Simulation summary

Sr₂HfSnO₆ (Fm3̄m) by LDA => calculated energy band gap 3.6 eV
GeIn₂Te₄ (R3̄m) by LDA (remark: without LO-TO splitting) => highest-frequency Γ mode without LO–TO splitting 169 1/cm
SnBr₄ (P2₁/c), 4 GPa by rev-vdW-DF2 => average volume per atom 29 A^3/atom [experimental value: SnBr4 (P21/c) at ambient pressure: volume 38.96 Å³/atom (diffraction)]
LaCo₁₀Ga₃ (Fmm2) by PBE => magnetization M 0.8 Bohr magnetons per atom
LiSb3O8 (P21/c), at 9 GPa by PBEsol => unit-cell edge length a 5.557 Å, b 4.611 Å, cell parameter along the c axis 10.20 Å, density 6.399 g/cm³, average distance from each atom to its closest neighbor 1.960 Å, shortest Li–X distance (X in the first shell) 1.955 Å [experimental value: LiSb3O8 (P21/c): a = 5.602 Å (powder, X-ray diffraction, on the paper's own axes)]
GeO₂ (R32) by LDA => calculated lowest direct bandgap 3.040 eV [experimental value: GeO2 (rutile, P42/mnm): band gap 4.68 eV]
Zr₄O₇Se (Pmm2) by PBEsol => directional harmonic mean hole mass ⟨1/mh*⟩⁻¹ 0.872 m_0
Ag (Fm-3m) by PBEsol => electronic density of states near the Fermi level (within about 0.2 eV) 0.263 states/eV per atom, ⟨vF⟩ 14.19 10⁵ m/s, G_VRH 35.09 GPa, polycrystalline Young's modulus (Hill) 95.93 GPa, elastic constant C11 145.0 GPa, elastic constant C12 107.8 GPa [experimental value: shear modulus 30.3 GPa (fcc), Young's modulus 76 GPa (fcc, annealed), C11 122.2 GPa (single crystal), C12 93.4 GPa (A1, single crystal, 298 K, adiabatic)]
Hf₃As₂S₃ (P6̄2m) by PBE => electronic density of states near the Fermi level (within about 0.2 eV) 0.154 states/eV per atom
Pb2ZrSnO6 (Amm2), at 6 GPa by r2SCAN => average volume per atom 14 A^3/atom
HfPtS₄, 2D slab, in-plane εxx = εyy = +0.5% by rSCAN => strain energy 0.373 meV per atom, avg. in-plane σ2D (tension > 0) 0.453 N/m
rhombohedral Bi2Se3 (R-3m) by GFN1-xTB (tight binding) => average volume per atom 26 A^3/atom [experimental value: volume 28.38 Å³/atom (diffraction)]
Sc2AlGaP4 (P3m1) by PBEsol => density 2.812 g/cm³, average distance from each atom to its closest neighbor 2.412 Å, unit-cell edge length a 3.987 Å, cell parameter along the c axis 39.95 Å, P-site bond length averaged over the 4 nearest neighbours 2.462 Å
MnFePtNi₉ (Amm2), +4.5% [100] uniaxial strain, lateral dimensions fixed by PBEsol (remark: doubtful) => uniaxial stress σ (positive in tension) 11.99 GPa
InAl₃NAs₃ (Cm), (001) plane strained biaxially by +3% by PBEsol => longest As bond length in the first coordination shell 2.685 Å, strain component in the direction normal to (001) -3.675 %
BaSrZrTiO₆ (Pmmm) by MACE-MPA-0 (machine-learned potential) => formation energy from the elements -3.3 eV per atom